First-principles data

At the r²SCAN level, Nd11Au4In9 (Cmmm) shows a bulk modulus of 62 GPa. According to r2SCAN+rVV10, ordered Sb2Te1.5Se1.5 (P21/m) has a shear modulus of 11 GPa and a Young's modulus of 29 GPa. According to HSE, Sn3Se3S (P21/m) has a calculated least direct gap of 1.45 eV. At the r2SCANh level, Ba2Nb2TeO10 (Pbca) shows a volume of 15.0 Å³/atom. When it is measured, the volume is 14.90 Å³/atom (diffraction). At the r²SCAN level, SrMg2F6 (P-31m) shows a lattice thermal conductivity along a at 300 K by the Boltzmann equation in r2SCAN of 5.94 W/(m K), a lattice thermal conductivity along b at 300 K by the Boltzmann equation in r2SCAN of 5.94 W/(m K), a lattice thermal conductivity along c at 300 K by the Boltzmann equation in r2SCAN of 4.34 W/(m K), a free path beyond which half of the heat is carried at 300 K by the Boltzmann equation in r2SCAN of 19.2 nm, a mean lattice thermal conductivity with one isotope of each element at 300 K by the Boltzmann equation in r2SCAN of 5.42 W/(m K) and a share of the heat-carrying phonons' scattering that is by four-phonon collisions at 300 K by the Boltzmann equation in r2SCAN of 8.0 %. At the phonons alone in r2SCAN, at 300 K level, La2InSi2 (Pbam) shows a mean free path of electrons at 300 K in r2SCAN, with any correction for spin-orbit coupling of 6.2 nm and a phonon-limited resistivity at 300 K of 58.78 μΩ cm. At the r²SCAN level, Mn8Co (I4/mmm) shows a width of the hyperbolic range of photon energy of 0.00 eV, a chroma C* of 4, a lightness L* of 72, a redness a* of 1, a yellowness b* of 4 and a least plasma energy over polarisations of 3.24 eV. According to r2SCAN+rVV10, Mg2CdS3 (Cmc21) has a magnetic moment of 0.00 μB/atom. According to r²SCAN, AgZn2BO4 (I-42m) has a lattice thermal conductivity along a at 300 K by the Boltzmann equation in r2SCAN of 7.32 W/(m K), a lattice thermal conductivity along b at 300 K by the Boltzmann equation in r2SCAN of 7.32 W/(m K), a lattice thermal conductivity along c at 300 K by the Boltzmann equation in r2SCAN of 5.32 W/(m K), a free path beyond which half of the heat is carried at 300 K by the Boltzmann equation in r2SCAN of 42.4 nm, a mean lattice thermal conductivity with one isotope of each element at 300 K by the Boltzmann equation in r2SCAN of 6.82 W/(m K) and a share of the heat-carrying phonons' scattering that is by four-phonon collisions at 300 K by the Boltzmann equation in r2SCAN of 12.9 %. According to r2SCAN+rVV10, Nb3SBr4Cl3 (P3m1) has a magnetic moment of 0.00 μB/atom. According to QSGW, MgHfO3 (R3c) has a least direct gap by QSGW of 8.78 eV. According to r²SCAN, epsilon-VO(PO4) (Cc) has a formation energy of -2.43 eV/atom. As measured, VO(PO4) (phase not stated) has a formation enthalpy of -1658.5 kJ/mol (298 K). At the HSEsol level, YPtSb (F-43m) shows a volume of 23.0 Å³/atom. Experiment gives it a volume of 23.05 Å³/atom (diffraction). According to a photodiode's simulation (drift-diffusion, with HSE06's gap and AMSET on r2SCAN's bands), NiAs-type BaO (P63/mmc) has a photodiode bandwidth of 2.14 GHz, a bandwidth-efficiency product of 2.14 GHz, a saturation current density of 298.3 A/cm² and a quantum efficiency at 248 nm of 100 %. At the r²SCAN level, cubic SrSnO3 (Pm-3m) shows an electrons' distance to the next band at their edge of 3.65 eV, a holes' least distance to the next band, among the states near their edge of 0.00 eV, a hole mass in the lightest direction of 1.87 mₑ, a hole mass in the heaviest direction of 1.87 mₑ, a distance from the holes' edge to the other spin's of 0.00 eV and a holes' distance to the next band at their edge of 0.00 eV. At the HSE level, PbFCl-type SmOCl (remark: 4f levels left out) shows a calculated band gap of 6.20 eV. In experiments on it, the optical gap is 4.74 eV (tetragonal layered, DyOCl-type, powder, diffuse reflectance spectroscopy).